Compound & Space group & Theory & Result & measured \\
\hline
Lu3PbC & Pm-3m & mBEEF & electronic density of states near the Fermi level (within about 0.4 eV) 0.408 states/eV per atom & - \\
delta1-molybdenum mononitride & - & TPSS & cell volume per atom 10 Å³/atom & MoN (P63mc): volume = 10.01 Å³/atom (diffraction) \\